Experimentally, NdPt2 (Fd-3m) has a volume of 18.98 Å³/atom (diffraction). C15 NdPt2 was studied in HSE06+D3, where its volume per atom equals 18 Å³/atom.
Experiment gives NbIr (P4/mmm) a volume of 15.67 Å³/atom (diffraction). CuAu-type NbIr was studied in LDA, where its volume per atom equals 15 Å³/atom.
As measured, Ca4Al6WO16 (I-43m) has a volume of 14.85 Å³/atom (diffraction). Ca4Al6WO16 [I-43m] was studied in HSEsol, where its volume per atom equals 15 Å³/atom.
Measurements on La4Ni3O10 (Cmce) find a volume of 12.16 Å³/atom (diffraction). orthorhombic Ruddlesden–Popper La4310 [Cmce] was studied in AM05, where its volume per atom equals 12 Å³/atom.
In the lab, ScIr (Pm-3m) shows a volume of 16.48 Å³/atom (diffraction). B2 ScIr was studied in r²SCAN, where its volume per atom equals 17 Å³/atom.
When CaSnSiO5 (C2/c) is measured, the volume is 12.17 Å³/atom (diffraction). Within rev-vdW-DF2, malayaite (CaSnSiO5) is found to have a volume per atom of 12 Å³/atom.
As measured, SrBi2O6 (P-31m) has a volume of 15.77 Å³/atom (diffraction). SrBi2O6 [P-31m] was studied in HSEsol, where its volume per atom equals 16 Å³/atom.
When Cu3N (Pm-3m) is measured, the volume is 13.87 Å³/atom (diffraction). Within rVV10, Cu3N [Pm-3m] is found to have a volume per atom of 14 Å³/atom.
Experimentally, Rh (Fm-3m) has a volume of 13.75 Å³/atom (diffraction). Rh (rhodium) [Fm-3m] was studied in rVV10, where its volume per atom equals 14 Å³/atom.
Measurements on Lu5Si3 (P63/mcm) find a volume of 22.35 Å³/atom (diffraction). Within PBE, Lu5Si3 [P63/mcm] is found to have a volume per atom of 22 Å³/atom.
As measured, FeO (Fm-3m) has a volume of 10.12 Å³/atom (298 K, diffraction). Within optB88-vdW, wüstite (iron(II) oxide) is found to have a volume per atom of 10 Å³/atom.
Experimentally, AuSn4 (Aea2) has a volume of 24.84 Å³/atom (diffraction). Within RPBE, eta-AuSn4 [Ccce] is found to have a volume per atom of 27 Å³/atom.
Experimentally, Mo2S3 (P21/m) has a volume of 16.48 Å³/atom (diffraction). Within vdW-DF-cx, Mo2S3 (molybdenum sesquisulfide) [P21/m] is found to have a volume per atom of 16 Å³/atom.
Experimentally, GdPd (Cmcm) has a volume of 22.41 Å³/atom (diffraction). GdPd [Cmcm] was studied in RPBE, where its volume per atom equals 24 Å³/atom.
In experiments on TiPtSn (F-43m), the volume is 19.48 Å³/atom (diffraction). Within HSE06+D3, half-Heusler TiPtSn is found to have a volume per atom of 19 Å³/atom.
Experimentally, Tm2S3 (Ia-3) has a volume of 24.35 Å³/atom (diffraction). Within SCAN, Tm2S3 (thulium(III) sulfide) [Ia-3] is found to have a volume per atom of 24 Å³/atom.
In the lab, Ca2Mg5Si8O22(OH)2 (C2/m) shows a volume of 11.04 Å³/atom (diffraction). Within r²SCAN+D3, Ca2Mg5Si8O22(OH)2 [C2/m] is found to have a volume per atom of 11 Å³/atom.
Experiment gives Hg7InS6Cl5 (P-1) a volume of 25.02 Å³/atom (293 K, diffraction). Hg7InS6Cl5 [P-1] was studied in LDA, where its volume per atom equals 24 Å³/atom.
CrOCl (chromium(III) oxychloride) [Pmmn] was studied in PBE0, where its volume per atom equals 18 Å³/atom.
Measurements on Cu3Mg(OH)6Cl2 (P-3m1) find a volume of 10.88 Å³/atom (293 K, diffraction). Within r²SCAN, Cu3Mg(OH)6Cl2 [P-3m1] is found to have a volume per atom of 11 Å³/atom.
In the lab, BaMgF4 (Cmc21) shows a volume of 14.53 Å³/atom (250 K, diffraction). Within AM05, BaMgF4 (barium magnesium fluoride) [Cmc21] is found to have a volume per atom of 15 Å³/atom.
Experiment gives K3SbS4 (Cmc21) a volume of 29.12 Å³/atom (diffraction). Within PBE0, orthorhombic potassium thioantimonate is found to have a volume per atom of 30 Å³/atom.
Experimentally, Ni2NbSn (Fm-3m) has a volume of 14.74 Å³/atom (diffraction). Heusler Ni2NbSn was studied in vdW-DF2, where its volume per atom equals 16 Å³/atom.
When HgSb4S8 (C2/c) is measured, the volume is 24.23 Å³/atom (diffraction). Within r²SCAN+D4, HgSb4S8 [C2/c] is found to have a volume per atom of 24 Å³/atom.